Simulation summary

Li2CuTaSe2S2 (space group Fmm2) | DFT-HSE06 | calculated density 4.476 g/cm^3 | average nearest-neighbor distance 2.361 angstrom | unit-cell parameter a 7.799 angstrom | b 7.927 angstrom | lattice parameter c 11.53 angstrom | ⟨d⟩ from the Cu site to its 4 NNs 2.425 angstrom
C15 CaPt2 (space group Fd-3m), in the CaRh2 lattice | DFT (LDA) | mean density of states in a window of roughly ±0.2 eV centred on EF 0.713 states/eV per atom
ErAgS2 (space group I41md) | DFT-r2SCAN | volume per atom 21 Å³ per atom
Ga4SeS3 (space group C2/m), C2/m atomic arrangement with 44% mixed pairs | HSE06+D3 | volume per atom 23 Å³ per atom
SrMnSn3 (space group Pm-3m) | DFT (LDA) (remark: not the ground state; doubtful: it includes the strain energy of another functional's geometry) | formation energy -0.1 eV atom⁻¹
TaTiPt2 (space group P4/mmm) | DFT-r2SCAN | volume per atom 16 Å³ per atom
Ni2AuIn (space group F-43m) | MACE-MPA-0 (machine-learned potential) | formation energy 0.0 eV atom⁻¹
Ti3Si5C8 (space group P3m1) | DFT-r2SCAN | unit-cell parameter a 3.169 angstrom | lattice parameter c 20.91 angstrom | calculated density 3.470 g/cm^3 | average nearest-neighbor distance 1.912 angstrom
RbHgNO3Cl2 (space group P63/mmc) | DFT-r2SCAN | volume per atom 21 Å³ per atom
NbMo2S3Se3 (space group P3m1) | r²SCAN+D3(BJ) | volume per atom 20 Å³ per atom
Ga2AlAs3 (space group Cmc21), Cmc21 order with 33% unlike pairs | DFT-r2SCAN | reciprocal of the direction-averaged inverse hole effective mass 0.204 m₀
LaScGeN2O2 (space group P3m1) | DFT-r2SCAN | electron band mass 0.65 m₀
C5H4N2O2 (space group P21/m) | rVV10 | formation energy -0.4 eV atom⁻¹
Pb4H6Cl10Si4 (space group P-1), P = 1.5 GPa | r²SCAN+D3(BJ) (remark: without LO-TO splitting) | highest optical phonon frequency at Γ 1845 1/cm
antiperovskite tetramanganese nitride | r²SCAN+rVV10 | formation energy -0.2 eV atom⁻¹; vs measured: formation enthalpy -30 kcal/mol (298 K)
V2Au (space group C2/m) | r²SCAN+rVV10 | mean density of states in a window of roughly ±0.2 eV centred on EF 0.936 states/eV per atom
Cd3HgS4 (space group Pm-3m) | MS-PBEl | volume per atom 21 Å³ per atom
ScRhSnAl4 (space group P4/mmm), in the ScRhGaAl4 lattice | PET-OMat-S (machine-learned potential) | C44 45.84 GPa | Poisson's ratio (Voigt–Reuss–Hill average) 0.305 | polycrystalline longitudinal sound velocity 6.138 km/s | S-wave velocity of the polycrystalline material 3.252 km/s | θD^el 420.4 K
AgSn (space group P6/mmm) | DFT-r2SCAN | volume per atom 24 Å³ per atom
ScPd5As (space group P4/mmm) | DFT-r2SCAN | unit-cell parameter a 4.009 angstrom | lattice parameter c 6.975 angstrom | calculated density 9.656 g/cm^3 | average nearest-neighbor distance 2.597 angstrom
Ca2Pt2Li (space group Immm) | PET-OMat-S (machine-learned potential) | Hill shear modulus 29.77 GPa | aggregate Young's modulus Y (VRH) 77.58 GPa | Poisson's ratio (Voigt–Reuss–Hill average) 0.303 | polycrystalline longitudinal sound velocity 3.748 km/s | S-wave velocity of the polycrystalline material 1.993 km/s | θD^el 239.8 K
Pt10NiPd (space group Cm) | DFT-PBEsol | unit-cell parameter a 5.429 angstrom | b 9.243 angstrom | lattice parameter c 7.190 angstrom | calculated density 19.84 g/cm^3 | average nearest-neighbor distance 2.686 angstrom
Pd3Ni3GeSi5 (space group P4mm), -3.6% uniaxial strain along [110] | MGGAC | mean density of states in a window of roughly ±0.4 eV centred on EF 0.283 states/eV per atom
Zn2NiO3 (space group P-3m1) | DFT-PBEsol | calculated density 6.942 g/cm^3 | average nearest-neighbor distance 2.109 angstrom | unit-cell parameter a 2.999 angstrom | lattice parameter c 7.293 angstrom | ⟨d⟩ from the Zn site to its 6 NNs 2.128 angstrom
Sc4Te3Se (space group Pm-3m), Imma atomic arrangement with 50% mixed pairs | DFT-r2SCAN | formation energy -1.4 eV atom⁻¹
Cd3S2Se (space group P63mc) | PET-OMat-S (machine-learned potential) | formation energy -0.6 eV atom⁻¹
ErPt3 (space group Pm-3m) | DFT-PBEsol | volume per atom 17 Å³ per atom; vs measured: volume 16.63 Å³/atom (diffraction)
Cd2Zn5Te7 (space group R3m) | bond-order (force field) | bulk modulus B0 47 GPa
Ga2AlB2As5 (space group R3m), R3m atomic arrangement with 20% mixed pairs | DFT-HSE06 | volume per atom 19 Å³ per atom
WCuNi6 (space group P4/mmm) | HSEsol | calculated energy band gap 0.0 eV
VNi (space group P4/mmm), +1% uniaxial strain parallel to [001] | MACE-MPA-0 (machine-learned potential) | volume per atom 12 Å³ per atom
Ta5Cu (space group P4/mmm) | BLYP | calculated energy band gap 0.0 eV